DFT results

Task: estimate the DFT (PBEsol) result for Hf5S6Ti in P-62m, No. 189 ((0001) in-plane biaxial strain of +2%) (remark: without LO-TO splitting).
Answer: ω_max(Γ) 357 cm-1

Task: estimate the DFT (PBEsol) result for Pt3Ru2 in R-3m, No. 166 ((0001) in-plane biaxial strain of +2.4%) (remark: without LO-TO splitting).
Answer: ω_max(Γ) 262 cm-1

Q: What does r²SCAN+D3(BJ)-ATM give for Cu2Rb2SSe in Amm2, No. 38 (using the Cs2Cu2SSe cell parameters) (remark: without LO-TO splitting)?
A: The ω_max(Γ) is 395 cm-1.

Task: estimate the DFT (PBEsol) result for delta-Al3Ni2 (under uniaxial strain of -3% in the [11-20] direction, other dimensions fixed) (remark: without LO-TO splitting).
Answer: ω_max(Γ) 404 cm-1

Q: What does BEEF-vdW give for ZnHg3Te4 in Amm2 (remark: without LO-TO splitting)?
A: The ω_max(Γ) is 153 cm-1.

Task: estimate the r²SCAN+D3(BJ) result for BiF12MgSb in P1, No. 1 (remark: without LO-TO splitting).
Answer: ω_max(Γ) 693 cm-1

Task: estimate the PET-MAD-S 1.6+D3(BJ) (machine-learned potential) result for CdHgSe2 in Cm, No. 8 (remark: without LO-TO splitting).
Answer: ω_max(Γ) 187 cm-1

Task: estimate the PET-OMat-S (machine-learned potential) result for Al2As3In6P5 in Cm, No. 8 (remark: without LO-TO splitting).
Answer: ω_max(Γ) 390 cm-1

Q: What does DFT (PBEsol) give for hexagonal BMg3N3 (remark: without LO-TO splitting)?
A: The ω_max(Γ) is 1811 cm-1.

Task: estimate the HSE06 hybrid DFT result for CsSrH2F in P4/mmm (at 1 GPa) (remark: without LO-TO splitting).
Answer: ω_max(Γ) 1094 cm-1

Task: estimate the r2SCAN meta-GGA result for Li3O4U in I4/mmm, No. 139 (+1% [100] uniaxial strain) (remark: doubtful; without LO-TO splitting).
Answer: ω_max(Γ) 605 cm-1

Q: What does HSE06+D3 give for CuC2N3 in Cmcm (remark: without LO-TO splitting)?
A: The ω_max(Γ) is 2495 cm-1.
As measured, it has a highest zone-centre phonon of 2294 cm⁻¹ (powder, Raman and infrared spectroscopy).

Task: estimate the PET-OMat-S (machine-learned potential) result for CrMn2ReTa2 in C2/m, No. 12 (remark: without LO-TO splitting).
Answer: ω_max(Γ) 335 cm-1

Task: estimate the PET-OMAD-S (machine-learned potential) result for IrAgCu3 in Cm (+3.6% biaxial strain in the (001) plane) (remark: without LO-TO splitting).
Answer: ω_max(Γ) 240 cm-1

Task: estimate the CHGNet 0.3.0 (machine-learned potential) result for WC-type TeZr (+1.5% [11-20] uniaxial strain) (remark: doubtful: it relaxed to a cell whose proportions differ from the given one's by over 8%; without LO-TO splitting).
Answer: ω_max(Γ) 149 cm-1

Q: What does rVV10 give for Bi2Br2STe in P3m1, No. 156 (using the Bi2STeCl2 cell parameters) (remark: without LO-TO splitting)?
A: The ω_max(Γ) is 237 cm-1.

Task: estimate the PET-OMat-S (machine-learned potential) result for L12 Fe3Ga in Pm-3m (+4.5% shear strain between [001] and [110]) (remark: without LO-TO splitting).
Answer: ω_max(Γ) 289 cm-1

Task: estimate the DFT (PBEsol) result for Rb3NaAuICl2 in Pm (+2.25% shear strain between [100] and [010]) (remark: without LO-TO splitting).
Answer: ω_max(Γ) 149 cm-1

Q: What does DFT (PBEsol) give for HgMg4S2Se3 in R3m, No. 160 (remark: without LO-TO splitting)?
A: The ω_max(Γ) is 377 cm-1.

Q: What does MACE-MPA-0 (machine-learned potential) give for Cd5S2Te3 in I-4m2, No. 119 (remark: without LO-TO splitting)?
A: The ω_max(Γ) is 236 cm-1.

Task: estimate the MACE-MPA-0 (machine-learned potential) result for Rh3CuAl4 in P4/mmm (remark: without LO-TO splitting).
Answer: ω_max(Γ) 349 cm-1

Task: estimate the DFT (PBEsol) result for C4HfWZr2 in Pmmm, No. 47 (remark: without LO-TO splitting).
Answer: ω_max(Γ) 676 cm-1

Q: What does DFT (PBEsol) give for Ba2LaO6Ru in P-1, No. 2 ((100) in-plane biaxial strain of +0.5%) (remark: not the ground state; without LO-TO splitting)?
A: The ω_max(Γ) is 725 cm-1.

Task: estimate the N12 result for AlAsB2P2 in Imm2, No. 44 (remark: without LO-TO splitting).
Answer: ω_max(Γ) 705 cm-1

Q: What does r2SCAN meta-GGA give for Ag2CuZn in C2/m, No. 12 (remark: without LO-TO splitting)?
A: The ω_max(Γ) is 201 cm-1.

Q: What does DFT (PBEsol) give for CdO6Pb2Zn3 in C2, No. 5 (remark: without LO-TO splitting)?
A: The ω_max(Γ) is 576 cm-1.

Q: What does HISS give for CSiW2 in Imm2, No. 44 (remark: without LO-TO splitting)?
A: The ω_max(Γ) is 548 cm-1.

Q: What does r2SCAN meta-GGA give for AlAsGaP in R3m, No. 160 (-2% [0001] uniaxial strain) (remark: without LO-TO splitting)?
A: The ω_max(Γ) is 445 cm-1.

Task: estimate the DFT (PBEsol) result for Co2NiSn3 in C2/m, No. 12 (using the Co2NiAl3 cell parameters) (remark: without LO-TO splitting).
Answer: ω_max(Γ) 368 cm-1

Task: estimate the HSE06 hybrid DFT result for AlGa3S6 in P1, No. 1 (remark: without LO-TO splitting).
Answer: ω_max(Γ) 499 cm-1

Task: estimate the PET-OMAD-S (machine-learned potential) result for BaCd2PtSi in I4mm, No. 107 (remark: without LO-TO splitting).
Answer: ω_max(Γ) 328 cm-1

Q: What does PET-OMat-S (machine-learned potential) give for Nb2ZnC in P63/mmc (+1% biaxial strain in the (10-10) plane) (remark: without LO-TO splitting)?
A: The ω_max(Γ) is 646 cm-1.